r2SCAN with HSE06 band edges predicts that interstitial H in Ca(SCN)2 (C2/c) has a zero-phonon line energy E_ZPL for capture of an electron by the defect with charge 0 of 2.15 eV, a dFC (electron capture, initial charge state 0) of 0.75 eV, a mean energy of the phonons coupled to electron capture by a center of charge 0 of 89 meV, a lower bound on the Huang–Rhys factor S for electron capture in charge state 0 of 8.4, a classical activation energy for non-radiative electron capture by a centre of charge 0 of 0.66 eV and a photoluminescence peak energy for radiative recombination of a conduction-band electron with the defect in charge state 0 of 1.40 eV. DFT-r2SCAN predicts that Ba4Nb3O12 (0001) (#186) (top layer Ba, then 3 O and Nb and, on the other side, top layer Ba, then 3 O) has a surface energy γ̄ (mean of top and bottom surfaces) of 0.48 J m⁻² and an azimuthally averaged mean surface stress (tensile > 0) of 0.2 N/m. r2SCAN+rVV10 with HSE06 band edges predicts that O_{S} in barium trisulfide (#113) (4e site, x = 0.18, y = 0.68, z = 0.48, in the growth limit that most favours the defect) (remark: further charges may be stable) has a formation energy (EF = Eg/2) of 1.31 eV. DFT-r2SCAN gives the (001) surface of Ge7Si9 (Pm) (ending in 4 Ge over 4 Si, from the bulk band edges) an E_vac − E_VBM of 5.0 eV. r2SCAN+rVV10 predicts that barium ditelluride (001) (#62) (top layer Te, then Te, from the bulk band edges) has an electron affinity of 4.7 eV. DFT-HSE06 predicts that the (0001) surface of K2PbCr2O8 (R-3m) (ending in K over 3 O, from the bulk band edges) has an E_vac − E_VBM of 5.5 eV. DFT-r2SCAN gives Ni5P2 (10-10) (#185) (top layer 2 Ni, then NiP2) a work function of 4.9 eV. DFT-HSE06 gives V on Zr's site in ZrO2 (P42/nmc) a trap level Et − Ev (-2/-3) of 5.70 eV and a trap depth Ec − Et (-2/-3) of 0.01 eV. DFT-r2SCAN gives Cu10Hg3S20Sn5Zn2 (20-1) (#5) (top layer Cu, then S, Sn and CuS2) a work function of 5.4 eV. r2SCAN with HSE06 band edges predicts that N_{O} in In2O5P (#2) (atomic position 2i: 0.21, 0.18, 0.71) has a trap level Et − Ev (0/-1) of 1.46 eV and a trap depth Ec − Et (0/-1) of 1.89 eV. HSE06 on a learned potential's paths gives Ag vacancy diffusion in AgBaScSeTe2 (#63) (ion charge: 1, path: the easiest) an Em of 0.95 eV. Experimentally, Mg2Si (Fm-3m) has a volume of 21.22 Å³/atom (diffraction). DFT-r2SCAN predicts that anticotunnite dimagnesium silicide has a cell volume per atom of 20 A^3/atom. RPA+ on r2SCAN's orbitals predicts that migration of the N_{O}–Vac_{O} pair in zircon-type hafnium(IV) silicate (q=+1) (remark: In r2SCAN a form with the empty site further from the guest, or the host further rearranged, lies up to 0.4 eV below the lowest compact form; this method missed its lab check) has a [1 0 0] migration barrier of 2.24 eV. DFT-r2SCAN predicts that neutral Vac_{Zn} in pyrite-type zinc dioxide (Zn-rich conditions) has a formation energy without structural relaxation of 5.21 eV and a net moment change of 0.0 Bohr magnetons. r2SCAN+U gives F6Mn4O (201) (#137) (top layer 3 F, then O, 3 F and 4 Mn) a surface energy of 0.6 J m⁻². r2SCAN+rVV10 gives a small electron polaron in Cd(CH4N2S)2(SCN)2·2H2O (#2) an energy gain of the trapped state over the delocalized state of 0.56 eV, a level depth from the CBM (E_CBM − E) of 1.51 eV and a lattice deformation energy of 0.95 eV. DFT-r2SCAN predicts that O12Y6Zr (10-11) (#148) (top layer O, then O and Y) has a position of filled surface states above the valence band edge of 0.11 eV and an isotropic part of the surface stress tensor (positive for tension) of -0.9 N/m. DFT-r2SCAN gives the (0001) surface of Ta6C3N (R3) (ending in N over 3 Ta) a work function of 4.9 eV. DFT-r2SCAN predicts that the (100) surface of BaLaMgRuO6 (I-4) (ending in half a plane of O over half a plane of O and BaLaMgRuO2) has an O surface-atom displacement along the outward normal, referenced to the slab center of -0.27 angstrom. DFT-r2SCAN predicts that the (10-10) surface of DyPtP (P-6m2) (ending in Dy over Pt and, on the other side, ending in P over Pt) has a surface energy γ̄ (mean of top and bottom surfaces) of 1.82 J m⁻² and an azimuthally averaged mean surface stress (tensile > 0) of 0.8 N/m. r2SCAN+U gives LaNiO4 (110) (#2) (top layer O, then O and LaNi, from the bulk band edges) an E_vac − E_VBM of 5.4 eV. DFT-HSE06 gives Ca on Y's site next to a vacancy of Y in cubic Y2O3 (Ia-3) (remark: the host may rearrange around Ca_Y–v_Y(+1); the host may rearrange around Ca_Y–v_Y(0)) a trap level Et − Ev (+1/0) of 0.83 eV and a trap depth Ec − Et (+1/0) of 4.83 eV. DFT-r2SCAN gives the (010) surface of Sc2Ni3Pt3 (Pmmm) (ending in Sc2NiPt over Ni2Pt2) a work function of 4.1 eV. r2SCAN with HSE06 band edges gives Be_{Sn} in Ag2BeS4Sn (#82) (remark: further charges may be stable) a number of unpaired spins in charge state 0 of 2 and a number of unpaired spins in charge state -2 of 0.00.